ThZnAsN (No. 129), without spin polarization by r²SCAN => calculated E<sub>g</sub>^dir 0.67 eV
olivine-type Mg<sub>2</sub>GeSe<sub>4</sub> by HSE => calculated E<sub>g</sub>^dir 2.52 eV, bandgap calculated with spin–orbit coupling (SOC) 2.27 eV [lab value: band gap 2.02 eV (orthorhombic, single crystal)]
Ba<sub>3</sub>Ce<sub>2</sub>O<sub>7</sub> (No. 139) by r²SCAN => calculated E<sub>g</sub>^dir 2.71 eV
lorándite TlAsS<sub>2</sub> by HSE => calculated E<sub>g</sub>^dir 2.39 eV, bandgap calculated with spin–orbit coupling (SOC) 2.10 eV [lab value: band gap 2.25 eV (lorandite, single crystal, polarized optical spectroscopy), band gap 1.8 eV (lorandite)]